| Compound | Space group | expt. | Method | Remark | Highest phonon wavenumber at q = 0 (without LO–TO splitting) [cm-1] |
|---|---|---|---|---|---|
| CeTi₂O₆ | C2/c, #15 | - | r2SCAN meta-GGA | without LO-TO splitting | 714 |
| YAlIrO₆ | P-31c, #163 | - | r2SCAN meta-GGA | without LO-TO splitting | 756 |
| CuCo₄GaS₈ | F-43m, #216 | - | r2SCAN meta-GGA | without LO-TO splitting | 417 |
| BaSr4S5 | Immm | - | r2SCAN+rVV10 | without LO-TO splitting | 263 |
| AgAuSe | Cmcm, #63 | - | r2SCAN meta-GGA | without LO-TO splitting | 228 |
| 33R-silicon carbide | - | SiC (3-layer polytype, F-43m): highest zone-centre phonon 795 cm⁻¹ (Raman) | r2SCAN meta-GGA | without LO-TO splitting | 967 |
| calcium metatantalate | P4₂/mnm, #136 | - | r2SCAN meta-GGA | without LO-TO splitting | 881 |
| Ag3VF8 | C222 | - | r2SCAN meta-GGA | has imaginary modes; without LO-TO splitting | 653 |
| CaZnCo2F8 | Cmmm | - | r2SCAN+U | without LO-TO splitting | 502 |
| MnPO4 | Pnma | - | r2SCAN+U | without LO-TO splitting | 1181 |
| Mg₂AuInS₄ | I-42m, #121 | - | r2SCAN meta-GGA | has imaginary modes; without LO-TO splitting | 348 |
| sodium cadmium phosphate | Pnma, #62 | - | r2SCAN meta-GGA | without LO-TO splitting | 1113 |